{"compound": "Cu2Ga2SSe3", "system": "sheet", "method": "DFT (PBE)", "remark": "doubtful", "conduction band minimum below the vacuum level [eV]": 5.17}
{"compound": "HfNbN2", "space_group": "Pmmn", "method": "DFT (PBE)", "D_calc [g/cm^3]": 11.06, "mean NN distance [Å]": 2.235}
{"compound": "B2 MgAu", "space_group": "#221", "system": "P = 5 GPa", "expt.": "MgAu (Pm-3m) at ambient pressure: a = 3.27 Å (diffraction)", "method": "DFT (PBEsol)", "a-axis lattice constant [Å]": 3.205, "D_calc [g/cm^3]": 11.16, "mean NN distance [Å]": 2.775, "minimum first-shell distance around Au [Å]": 2.775, "distance from gold to the furthest atom in its first coordination sphere [Å]": 2.775, "volumetric strain [%]": -4.675}
{"compound": "Zn5Se3Te2", "space_group": "Imm2", "system": "-1% uniaxial strain along [001]", "method": "DFT (PBEsol)", "hole effective mass (harmonic mean over directions) [m₀]": 0.384, "strain energy [meV atom⁻¹]": 0.404, "axial stress under uniaxial loading (tensile positive) [GPa]": -0.446}